GGG (Gd3Ga5O12) by DFT-r2SCAN (remark: the magnetic order is undecided) → largest site-resolved magnetic moment 6.88 Bohr magnetons, net magnetization 0.00 T, energy of the lowest non-ferromagnetic order relative to the ferromagnetic state -1 meV per magnetic atom
β-CaGe2 by DFT-r2SCAN → modulus of rigidity 39 GPa, elastic modulus 96 GPa
Ir-Sn compound IrSn2 [Fm-3m, cubic] by DFT-r2SCAN → modulus of rigidity 34 GPa, elastic modulus 95 GPa
LiNbO3 (lithium niobium oxide) [Pnma, orthorhombic] by DFT-HSE06 → calculated Eg^dir 4.07 eV, crystal density 4.68 g/cm^3; vs experimental value: LiNbO3 (R3c): smallest direct gap = 4.12 eV (optical absorption); LiNbO3 (trigonal 3m, R3c): density = 4.64 g/cm³ (single crystal)
NbFeRuAl [P4/nmm] by DFT-r2SCAN → modulus of rigidity 139 GPa, elastic modulus 348 GPa
TiNb3Te3I5 [Cm, monoclinic] by r²SCAN+rVV10 → modulus of rigidity 25 GPa, elastic modulus 63 GPa
Ni6CrO8 [Fm-3m] by r²SCAN+U+rVV10 → wavenumber of the strongest IR band 390 cm^-1, IIR of the most intense line 2668 km/mol per formula unit, total IR intensity per unit volume 67.26 km/mol per Å³, fraction of the total IR intensity in the strongest line 28 %, frequency of the highest optical mode at q = 0 neglecting LO–TO splitting 613 cm^-1
Th-Sn compound ThSn4 [P4/mmm, tetragonal] by DFT-r2SCAN → modulus of rigidity 23 GPa, elastic modulus 62 GPa
PbZrMoO6 (lead zirconium molybdenum oxide) [R3m, rhombohedral] by DFT-r2SCAN → magnetic moment per atom 0.00 μ_B/atom
ordered Sn0.5Ge0.5Se [R3m, rhombohedral], temperature: 900, bands: hse06, carriers: holes, doping: 19 by phonons at Γ and the response to a field (r²SCAN) → zero-frequency dielectric constant ε(0) given to AMSET 58.8, effective polar-mode energy Epo 20 meV
GeBr2Cl2 [F-43m, cubic] by r²SCAN+rVV10 → bulk elastic modulus 6 GPa
GdFeO3 [Pnma] by DFT-r2SCAN → modulus of rigidity 85 GPa, elastic modulus 221 GPa
K2Ge2O3 [I213, cubic] by DFT-r2SCAN → calculated band gap 1.98 eV
Na2LiMnF5 [Ima2] by r²SCAN+U, with HSE06's ε∞ → static k value 6.4
AlBP2 [I-42d, tetragonal] by DFT-HSE06 → valence-band Nv*K* at the HSE06 level 2.3, HSE06 hole effective mass along the lightest direction 0.50 m₀, maximum effective mass of holes over all directions with the HSE06 hybrid functional 0.55 m₀, minimum vertical separation between the two highest valence bands near the VBM (HSE06) 0.01 eV, assured HSE06 complexity factor for holes 2.3, assured HSE06 hole DOS effective mass 0.94 m₀
SbTe2 [P-3m1], (0001) surface by r²SCAN+rVV10 → γ_surf 0.20 J/m²
Cs2Cu5NiSe6 (cesium copper nickel selenide) [P-4m2, tetragonal] by DFT-r2SCAN → average volume per atom 22.6 Å³ per atom
Zr-Tc compound Zr8Tc [R-3, rhombohedral], spin-orbit: if heavy by isotropic Eliashberg theory in r²SCAN → isotropic Eliashberg Tc 10.9 K
Lu2HfO5 (lutetium hafnium oxide) [Cmc21, orthorhombic] by PBE0 → average volume per atom 14.9 Å³ per atom
Be2SiO4 [I-42m] by DFT-r2SCAN → crystal density 3.06 g/cm^3, ΔE vs. competing phases 114 meV per atom, cohesive energy (E_coh) 6.27 eV atom⁻¹; vs experimental value: Be2SiO4 (phenazite, R-3): density = 3 g/cm³ (298 K)
TiTaIrPtSi2 [Pmm2, orthorhombic] by DFT-PBEsol → average volume per atom 16.9 Å³ per atom
Hf2ZrN4 (hafnium zirconium nitride) [R-3m, rhombohedral], temperature: 300 by Boltzmann equation in PET-MAD, on a structure that the potential relaxed and DFT didn't → off-diagonal share of the lattice thermal conductivity at 300 K in an MLIP-based BTE calculation 14.80 %, MLIP-BTE ratio of four-phonon to total scattering for heat-conducting modes at T = 300 K 8.8 %, phonon mean free path at which the normalized cumulative κL reaches 0.5 (BTE with an MLFF, T = 300 K) 10.3 nm, aa component of the lattice thermal conductivity tensor at 300 K (phonon Boltzmann equation, ML interatomic potential) 5.37 W/m-K, b-axis lattice thermal conductivity at 300 K (machine-learned interatomic potential, phonon BTE) 5.37 W/m-K, κL,c(300 K) from MLIP + phonon BTE 4.33 W/m-K
ScZrN2 [P4/mmm] by DFT-PBEsol → crystal density 5.94 g/cm^3, ΔE vs. competing phases 23 meV per atom, density of states at the Fermi energy 0.21 per eV per atom
OsW2Te4 (osmium tungsten telluride) [P-1, triclinic] by r²SCAN+rVV10 → modulus of rigidity 30 GPa, elastic modulus 76 GPa
zinc-blende ZnSe [F-43m] by r²SCAN+rVV10 → E_f -0.83 eV atom⁻¹; vs experimental value: formation enthalpy = -164.54 kJ/mol (298 K)
LiCuAsP3 [Pc] by DFT-HSE06 → calculated Eg^dir 1.77 eV
Mg2AlF7 [C2/m] by DFT-r2SCAN → average volume per atom 12.2 Å³ per atom
BaIn4Se7 (barium indium selenide) [Pc, monoclinic] by DFT-r2SCAN → bulk elastic modulus 23 GPa
Gd4Al4O11 (gadolinium aluminum oxide) [Pm, monoclinic] by DFT-r2SCAN → bulk elastic modulus 182 GPa
CeV4O12 (cerium vanadium oxide) [Pbcn, orthorhombic] by DFT-r2SCAN → crystal density 3.07 g/cm^3, ΔE vs. competing phases 32 meV per atom, cohesive energy (E_coh) 6.02 eV atom⁻¹
ordered K0.5Li0.5C6 [P6/mmm, hexagonal] by DFT-r2SCAN → bulk elastic modulus 133 GPa
ordered PbSb0.25P0.75 [P-3, trigonal], temperature: 600, bands: hse06, carriers: holes, doping: 19 by strained cells' levels (r²SCAN, without spin-orbit coupling) → DP constant for holes 1.6 eV